First-principles data

[MPB, on r2SCAN with the gap of HSE06] hafnium germanate [I41/a]: minimum center-to-center spacing of two waveguides at a wavelength of 450 nm = 800 nm
[DFT-r2SCAN] InSbSe4 [P2/m] (remark: without scattering by electrons): r2SCAN phonon thermal conductivity in the a direction at 300 K from Boltzmann transport theory = 5.55 W m⁻¹ K⁻¹, κ_L along b at 300 K (r2SCAN, phonon BTE) = 6.73 W m⁻¹ K⁻¹, c-axis lattice thermal conductivity at 300 K from the Boltzmann transport equation with r2SCAN = 0.62 W m⁻¹ K⁻¹, mean κ_lat at 300 K with no phonon–isotope scattering (r2SCAN phonon BTE) = 4.33 W m⁻¹ K⁻¹, lattice thermal conductivity along the most conductive direction at 300 K (dispersion-corrected r2SCAN) = 6.7 W m⁻¹ K⁻¹
[DFT-HSE06] calcium beryllium nitride Ca2BeN2 [I4/mmm]: calculated smallest direct band-gap energy E_g,dir = 2.08 eV
[Boltzmann equation in r2SCAN+U] zinc nickel oxide ZnNi4O5 [C2/m] (remark: without scattering by spins): lattice thermal conductivity anisotropy κ_max/κ_min at 300 K (r2SCAN+U, BTE) = 1.50, r2SCAN+U phonon thermal conductivity at 300 K in the direction of poorest heat conduction = 15.2 W m⁻¹ K⁻¹, Tr(κ_ph)/3 at 300 K from the phonon Boltzmann equation at the r2SCAN+U level = 19.30 W m⁻¹ K⁻¹
[r2SCAN, harmonic] zircon-type yttrium orthovanadate, element: O: lowest zone-centre optical mode frequency calculated with r2SCAN (negative if imaginary) = 92 cm^-1, highest optical phonon frequency at the Gamma point calculated with r2SCAN without LO/TO splitting = 914 cm^-1, lowest r2SCAN phonon frequency at zone-boundary points q = G/2 (negative if imaginary) = 62 cm^-1, wavenumber of the largest imaginary mode at the r²SCAN level (written as negative, 0 if absent) = 0 cm^-1, maximum phonon wavenumber at the r2SCAN level = 970 cm^-1, mean phonon wavenumber at the r²SCAN level = 391 cm^-1 [measured: highest zone-centre phonon 891 cm⁻¹ (powder, FT-Raman)]
[DFT-r2SCAN] scandium(III) telluride [R-3c]: G = 26 GPa, Young modulus = 67 GPa
[r2SCAN+rVV10] AgInSeS [Cc]: total magnetic moment per atom = 0.00 μ_B/atom
[r2SCAN+D4] Rh3Al4 intermetallic [R-3m]: bulk modulus = 178 GPa
[DFT-r2SCAN] K3Pt4Cd4 [I-43m]: calculated band-gap energy = 0.00 eV
[HSE06+D3] 3R-LaCuO2: total magnetic moment per atom = 0.00 μ_B/atom
[the Boltzmann equation for a metal (on r2SCAN's electron-phonon coupling, with PBEsol's spin-orbit correction)] scandium hafnium nitride ScHf3N4 [Pm-3m]: electron MFP at 300 K (r²SCAN, incl. SOC correction if any) = 6.5 nm, electron-phonon resistivity ρ_e-ph at T = 300 K = 12.71 μΩ-cm, line resistivity at 8 nm linewidth and 300 K (square cross-section, r2SCAN with any spin-orbit coupling correction) = 20.0 μΩ-cm, electron transport relaxation time τ_tr at 300 K (Drude model, r2SCAN, incl. any SOC correction) = 6.0 fs, maximum-to-minimum directional resistivity ratio from r2SCAN with any spin-orbit coupling correction = 1.00, electrical resistivity due to phonon scattering at 300 K in the direction of highest conductivity (r²SCAN plus any spin-orbit coupling correction) = 12.71 μΩ-cm
[r2SCANh, of the electrons alone, at long wavelengths] calcium orthogermanate [Pnma]: birefringence δ = 0.045, refractive index = 1.701
[DFT-r2SCAN] NaInCl3 [R3]: total magnetic moment per atom = 0.00 μ_B/atom
[harmonic phonons (r2SCAN+U, with PBEsol+U's Born charges)] gallium chromium oxide GaCrO3 [R-3], element: Ga: r2SCAN+U frequency of the lowest zone-center optical mode (imaginary reported as negative) = 181 cm^-1, highest Γ-point phonon frequency without LO-TO splitting (r2SCAN+U) = 701 cm^-1, wavenumber of the softest cell-doubling mode from r²SCAN+U (negative when imaginary) = 139 cm^-1, wavenumber of the largest imaginary mode at the r²SCAN+U level (written as negative, 0 if absent) = 0 cm^-1, highest lattice vibrational frequency from r2SCAN with a Hubbard U correction = 725 cm^-1, ⟨ω_ph⟩ (r2SCAN+U) = 407 cm^-1
[DFT-r2SCAN] tristrontium magnesium disilicate [C2/c]: fraction of the positive contribution to thermal expansion canceled by modes with negative Grüneisen parameters at 300 K (r2SCAN) = 0.00 %, orientationally averaged coefficient of linear thermal expansion α_L at 300 K from fully quasiharmonic r²SCAN calculations = 11.0 ppm/°C, thermal expansion mismatch (r2SCAN mean α_L over 300–1000 K vs. 5 × 10⁻⁶/K) = 6.76 ppm/°C
[r2SCAN with independent particles and HSE06's gap] ν-dysprosium borate, gap: HSE06, wavelength: 589, thickness: 500: polarization-dependent absorption edge shift = 0.09 eV, α(589 nm) = 0.00 per μm, theoretical maximum solar cell efficiency for a film 500 nm thick = 0.0 %, high-frequency dielectric constant ε_∞ in the independent-particle approximation = 3.24, ν_d = 64.7
[Boltzmann equation in r2SCAN] chalcopyrite CuBSe2 [I-42d]: r2SCAN BTE coherent share of κ_lat at 300 K = 2.64 %, max-to-min anisotropy ratio of the phonon thermal conductivity at 300 K from r²SCAN BTE calculations = 1.15, smallest principal value of the lattice thermal conductivity tensor at 300 K from the Boltzmann transport equation with r²SCAN = 6.92 W m⁻¹ K⁻¹, average phonon broadening relative to mode frequency at 300 K from the BTE with the r2SCAN functional = 1.38 %, average lattice thermal conductivity at 300 K (r2SCAN) = 7.27 W m⁻¹ K⁻¹
[DFT-r2SCAN] Gd3Cu3Sb4 [I-43d]: ΔH_f = -0.82 eV per atom
[DFT-r2SCAN] Y3Te3S [I4132]: calculated band-gap energy = 0.00 eV
[r2SCAN+U with independent particles and HSE06's gap] yttrium bismuth chromium oxide YBiCr2O8 [F222], gap: HSE06, wavelength: 193, thickness: 500: polarization-dependent absorption edge shift = 0.04 eV, α(193 nm) = 67.56 per μm, theoretical maximum solar cell efficiency for a film 500 nm thick = 27.7 %, high-frequency dielectric constant ε_∞ in the independent-particle approximation = 6.12
[r2SCAN, with independent particles] La3Pd2Al9 [Immm]: Im(ñ) of the film at 193 nm = 2.24, refractive index n of the film at 193 nm = 1.02, thickness needed to block 193 nm light to OD 3 = 50 nm
[DFT-r2SCAN] MoAs14O24 [P1]: effective mass of electrons = 29.45 m₀
[AMSET without the carriers' screening of phonons (r2SCAN's bands fitted to HSE06's, with spin-orbit coupling)] chalcopyrite lithium indium telluride: electron mobility at 600 K (AMSET) = 35 cm²/Vs, peak n-type thermoelectric power factor S²σ at 600 K from AMSET = 6.1 μW/(cm K²), AMSET thermopower at n = 10¹⁹ cm⁻³ and T = 600 K = -272 μV K⁻¹, peak dimensionless figure of merit for electron carriers at 600 K with an assumed phonon thermal conductivity κ_ph = 0.24, electron mobility μ_e at 600 K along the second-highest-mobility axis (AMSET) = 39 cm²/Vs, polar optical phonon scattering rate of electrons in the pure crystal at 600 K = 121.6 per ps
[DFT-r2SCAN] Ba4Fe2S4I5 [I4/m]: total magnetic moment per atom = 0.00 μ_B/atom